Simulation summary

Task: estimate the TASK result for gamma-Ni2SiO4 ((111) biaxial strain, ε = +1.5%).
Answer: largest atomic spin magnetic moment 1.689 Bohr magnetons
In experiments on unstrained Ni2SiO4 (Pnma), the ordered moment is 2.08 μB (for Ni, 2 K, neutron powder diffraction).

Q: What does revM11 give for BaSr2NiO4 (space group C2/c)?
A: The largest atomic spin magnetic moment is 1.532 Bohr magnetons.

Task: estimate the HISS result for GdSc5TeO12 (space group P1).
Answer: largest atomic spin magnetic moment 6.901 Bohr magnetons and energy of mixing ΔE_mix (reference states: Gd6TeO12 and Sc6TeO12, both in space group R-3) 17.95 meV per atom

Q: What does revPBE0 give for Mn2Pb3Se2Te3 (space group R3m) (remark: not the ground state)?
A: The largest atomic spin magnetic moment is 4.758 Bohr magnetons.

Q: What does r²SCAN give for Sr2CoZnO2Se2 (space group P3m1) (remark: not the ground state)?
A: The largest atomic spin magnetic moment is 2.337 Bohr magnetons.

Task: estimate the optB88-vdW result for wolframite NiWO4 ((010) biaxial strain, ε = -0.75%) (remark: not the ground state).
Answer: largest atomic spin magnetic moment 1.558 Bohr magnetons
Experiment gives unstrained NiWO4 (P2/c) an ordered moment of 2.25 μB (single crystal, for Ni, single-crystal neutron diffraction).

Task: estimate the AM05 result for VTlF3 (space group Pm-3m).
Answer: largest atomic spin magnetic moment 2.165 Bohr magnetons

Task: estimate the MVS result for Ba2Er2O5 (space group C2/m).
Answer: largest atomic spin magnetic moment 3.657 Bohr magnetons

Task: estimate the AM05 result for MnCr2Se4 (space group P-1).
Answer: largest atomic spin magnetic moment 3.794 Bohr magnetons

Task: estimate the LDA result for CoGa2Se4 (space group I-42m) ((001) biaxial strain, ε = -1.5%).
Answer: largest atomic spin magnetic moment 2.021 Bohr magnetons

Task: estimate the PBEsol result for Co2GeS4 (space group I-42m).
Answer: largest atomic spin magnetic moment 1.093 Bohr magnetons

Task: estimate the AM05+U result for ilmenite NiTiO3 (space group R-3) (+4.5% uniaxial strain along [1-100]) (remark: not the ground state).
Answer: largest atomic spin magnetic moment 1.781 Bohr magnetons
Measurements on unstrained NiTiO3 (R-3) find an ordered moment of 2.3 μB (for Ni, neutron diffraction).

Q: What does AM05 give for OsTlCl6 (space group R-3m)?
A: The largest atomic spin magnetic moment is 1.766 Bohr magnetons.

Q: What does r²SCAN give for ZnMoF6 (space group R-3)?
A: The largest atomic spin magnetic moment is 1.285 Bohr magnetons.

Q: What does PBEsol give for MnSiO3 (space group R-3) ((0001) biaxial strain, ε = +0.8%)?
A: The largest atomic spin magnetic moment is 4.112 Bohr magnetons, the total energy per atom referenced to zero strain is 1.618 meV per atom and the direction-averaged in-plane stress σ_ip (positive for tension) is 3.428 GPa.

Q: What does r²SCAN give for CsErS2 (space group R-3m) (+2.4% biaxial strain in the (0001) plane)?
A: The largest atomic spin magnetic moment is 2.787 Bohr magnetons.